Computed values

[GGA-PBEsol] ε-NbN: ΔHf = -1.18 eV per atom [experiment: NbN (phase not stated): formation enthalpy = -237.7 kJ/mol (298 K)]
[PBE+D3] Hg (P6/mmm), -0.8% uniaxial strain along [0001]: V/N = 28.3 Å3/atom [experiment: unstrained Hg (P21/c): volume = 45.13 Å³/atom (diffraction)]
[HSE] tetragonal RuSrO3 (I4/mcm), +1.5% uniaxial strain along [100]: calculated energy gap = 0.00 eV [experiment: unstrained RuSrO3 (Pnma): band gap = 0 eV (a metal, no gap)]
[SevenNet-0+D3(BJ) (machine-learned potential)] GaS (R-3m), -2.4% biaxial strain in the (0001) plane: V/N = 20.7 Å3/atom [experiment: unstrained GaS (P63/mmc): volume = 21.57 Å³/atom (diffraction)]
[SevenNet-l3i5 (machine-learned potential)] hexagonal close-packed Nb: V/N = 19.0 Å3/atom [experiment: Nb (Im-3m): volume = 18.07 Å³/atom (diffraction)]
[rev-vdW-DF2] PbGeSSe (Pm), -2.4% biaxial strain in the (001) plane: calculated energy gap = 0.34 eV
[PBE+D3(BJ)] Sn3HfS8 (P2/m), -0.5% biaxial strain in the (001) plane: V/N = 22.2 Å3/atom
[MACE-MPA-0 (machine-learned potential)] Co4NbTi (F-43m), +3.6% biaxial strain in the (111) plane: E(ε) − E(0) = 27.83 meV/atom, average of the two in-plane principal stresses (tension taken as positive) = 9.363 GPa
[PET-OMat-S (machine-learned potential)] In4P3As (Cm) (remark: without LO-TO splitting): maximum zone-center phonon frequency (no LO-TO splitting) = 311 cm⁻¹
[PET-OMat-S (machine-learned potential)] ilmenite-type ZnSnO3 (R-3): elastic stiffness constant C44 = 19.26 GPa
[vdW-DF] Cu2AgCo2 (R-3m), +2.25% shear strain between [0001] and [1-100]: calculated energy gap = 0.00 eV
[GGA-PBE] AlAgK2Cl6 (Fm-3m), -0.8% biaxial strain in the (001) plane: calculated density = 2.728 g/cm³, mean distance to the closest neighbouring atom = 2.625 Å, d_min(Ag–first shell) = 2.689 Å, maximum first-shell bond length around silver = 2.762 Å, strain along the (001) plane normal = 0.797 %
[GGA-PBE] GaSc4YN6 (C2), on the lattice of YSc4InN6: mean distance to the closest neighbouring atom = 2.253 Å, average nearest-neighbor distance at the 6-coordinate Ga site = 2.312 Å
[GGA-PBEsol] Cu2NCl (C2): ΔHf = 0.17 eV per atom
[PBEsol0] WMoSe2Te2 (P-6m2), +2.4% biaxial strain in the (0001) plane (remark: doubtful: it includes the strain energy of another functional's geometry): E(ε) − E(0) = 25.20 meV/atom
[HSE06+D4] Al2In4P3As3 (Cm): calculated energy gap = 1.56 eV